We ran PET-OMat-S (machine-learned potential) on HfIr6Sn (P4/mmm) and found that its V/N is 16 A^3/atom.
When MnGa2Al6 (P-62c, hexagonal) is calculated with PET-OMat-S (machine-learned potential) (remark: doubtful: it relaxed to a cell whose proportions differ from the given one's by over 8%), the V/N is 16 A^3/atom.
When Li2HgGeS3Se (Cm, monoclinic) is calculated with SevenNet-0 (machine-learned potential), the V/N is 23 A^3/atom.
When Pt3HgIn2 (P4/mmm, tetragonal) is calculated with mBEEF, the V/N is 17 A^3/atom.
We ran PET-OMat-S (machine-learned potential) on Pt3CuSn6 (R-3m, rhombohedral) and found that its V/N is 22 A^3/atom.
We ran MS2 on YRuZn4 (F-43m, cubic) and found that its V/N is 15 A^3/atom.
We ran r2SCAN on TaCo4Au (F-43m, cubic) (spins alternating (001) planes) and found that its V/N is 13 A^3/atom.
We ran PBEsol on Ca5Bi2OSe (P4/mmm, tetragonal) and found that its V/N is 26 A^3/atom.
We ran r2SCAN on ordered ZrGa0.75Al0.25 (Pmm2, orthorhombic) and found that its V/N is 19 A^3/atom.
When cubic perovskite BaTiO3 (-2.4% biaxial strain in the (001) plane) is calculated with r2SCAN, the V/N is 12 A^3/atom. Experiment gives unstrained BaTiO3 (Pm-3m) a volume of 12.89 Å³/atom (diffraction).
We ran MACE-MPA-0 (machine-learned potential) on PtCuPO2 (Cmc21, orthorhombic) and found that its V/N is 14 A^3/atom.
We ran PBEsol on ThS2 (P4/nmm, tetragonal) and found that its V/N is 22 A^3/atom. When ThS2 (Pnma) is measured, the volume is 22.25 Å³/atom (diffraction).
When TlSe-type In0.5Ga0.5Se (started as I4cm) is calculated with WC, the V/N is 25 A^3/atom.
We ran PET-OMat-S (machine-learned potential) on UIrGe2 (Immm, orthorhombic) and found that its V/N is 19 A^3/atom.
We ran EAM (force field) on Ti4CuNi (P4/mmm, tetragonal) (at 8 GPa) and found that its V/N is 15 A^3/atom.
When In2GaP2As (Cm) is calculated with r2SCAN, the V/N is 25 A^3/atom.
When LaPdCuLi (R3m, rhombohedral) is calculated with PET-OMat-S (machine-learned potential), the V/N is 20 A^3/atom.
We ran HSE06 on Sr2Pt3LiAs4 (P-4m2, tetragonal) and found that its V/N is 20 A^3/atom.
We ran r2SCAN+D3(BJ) on C26H12F2N2O4 (P21/c, monoclinic) and found that its V/N is 10 A^3/atom. In experiments on C26H12F2N2O4 (P21/c), the volume is 10.64 Å³/atom (295 K, diffraction).
When BaCuSb (P63/mmc, hexagonal) is calculated with PBEsol, the V/N is 28 A^3/atom.
When Sn6S2PoTe3 (C2/m) (+2.25% uniaxial strain along [010]) is calculated with PBEsol, the V/N is 29 A^3/atom.
We ran PBEsol on Tl2Cu2ZrSe4 (C2/m) (-1% biaxial strain in the (001) plane) and found that its V/N is 22 A^3/atom.
When Ag2CdSiSTe3 (Cm, monoclinic) (Cm order with 67% unlike pairs) is calculated with r2SCAN, the V/N is 29 A^3/atom.
When CdC2N2S2 (C2/c, monoclinic) is calculated with PET-OMAD-S (machine-learned potential), the V/N is 19 A^3/atom.